First-principles data

TlFeO3 (Pnma) by r²SCAN+U -> largest atomic moment 3.96 μB, magnetisation 0.00 T, lead of parallel spins over the best other order -189 meV per magnetic atom
Pt3Ru(SO4)4 (P-1) by DFT (r2SCAN) -> energy of formation -1.0 eV per atom
YTa3N6 (P21/m), Te on Y's site by a hydrogen-like model (on r²SCAN's band mass) (remark: a hydrogen-like estimate) -> defect's donor level, below the conduction-band bottom 0.00 eV, defect's deepest level, from the nearer band edge 0.00 eV
YIr2Si2 (I4/mmm) by DFT (PBEsol) -> volume 16 Å³ per atom [measured: YIr2Si2 (P4/nmm): volume = 16.12 Å³/atom (293 K, diffraction)]
CeIr3B2 (P6/mmm), (10-12) surface by DFT (r2SCAN) -> work function 3.9 eV
HoRuSi2 (P2_1/m) by DFT (r2SCAN) -> adsorption energy of H by r2SCAN -0.552 eV
Sr2YBiO6 (Pn-3) by r²SCANh -> computed band gap 3.9 eV
SbTeSe4(001) (P2/m) by RPA, on RPBE's structures -> adsorption energy of OH in the RPA 1.33 eV
LiNi3Ga4 (Im-3m), (211) surface, no spin by DFT (r2SCAN) -> surface energy 1.0 J/m²
LaIn15Te8Se16 (P1), no spin by HSEsol -> energy of formation -0.6 eV per atom
CuCdF4 (I4/mcm), element: Cu by r²SCAN+U (U by linear response) -> band gap by r2SCAN+U, with its own U and no V 4.33 eV
ScHf3 (P6_3/mmc) by DFT (r2SCAN) -> energy of formation 0.0 eV per atom
Gd8Ga7BO24 (P-1) by DFT (r2SCAN) -> density 7.86 g/cm³, energy above competing phases 126 meV/atom, cohesive energy 6.04 eV/atom
ordered Sn0.5Si0.5Se (Pmc2_1) by hybrid DFT (HSE06) -> computed band gap 0.7 eV
ZrTa3C (Pnma) by DFT (r2SCAN) -> bulk modulus 188 GPa
(XeF2)8(PF5)(IF5)7 (I4) by r²SCAN+rVV10 -> volume 16 Å³ per atom
Zr18Mo18ON17 (P4mm), no spin by DFT (r2SCAN) -> computed band gap 0.0 eV
BiTaO4 (Pnna), ion: Cu, by: interstitial, directions: 1 by a search for hops corrected in HSE06 (with a learned potential, which alone relaxed some or all structures) (remark: here with no correction for the supercell's size) -> migration barrier for interstitial Cu along the easiest path, by HSE06 0.64 eV
Ti6C (P-31c), no spin by DFT (r2SCAN) -> volume 16 Å³ per atom
Mg3SbN (Pm-3m) by hybrid DFT (HSE06) -> net moment 0.0 μB per atom
ZnHfF6 (Fm-3m) by PBE0 -> net moment 0.0 μB per atom
BiMnVO5(10-1) (P-1) by r²SCAN+U -> surface energy 0.6 J/m²
SrRu2B2(110) (Fddd) by DFT (r2SCAN) -> surface energy 1.6 J/m²
DyMnOs(011) (Imma) by DFT (r2SCAN) -> work function 2.9 eV
Ni3Si (I-4) by DFT (r2SCAN) -> computed band gap 0.0 eV [measured: Ni3Si (Pm-3m): band gap = 0 eV (metallic, no gap)]
alpha-TiO (C2/m) by DFT (r2SCAN) (remark: the magnetic order is undecided) -> largest atomic moment 0.23 μB, magnetisation 0.00 T, size of the spin polarisation at Fermi level 0.00 %, lead of parallel spins over the best other order -3 meV per magnetic atom
chalcopyrite CuAlS2 by r²SCANh -> volume 18 Å³ per atom [measured: volume = 18.38 Å³/atom (diffraction)]
alpha-NbO2 (I41/a), (100) surface by DFT (r2SCAN) -> work function 3.9 eV
NiTe (R-3m) by r²SCAN+rVV10 -> barrier to sliding 10.12 meV/Å², barrier to sliding, at the harder gap if there are two 10.12 meV/Å²
Ti6InBi (Pm-3) by DFT (r2SCAN) -> volume 19 Å³ per atom
Ba2S3 (I4_1md) by G0W0 from r²SCAN -> computed band gap by G0W0 3.37 eV
HfPtZn2(110) (Fm-3m) by DFT (r2SCAN) -> surface energy 1.4 J/m²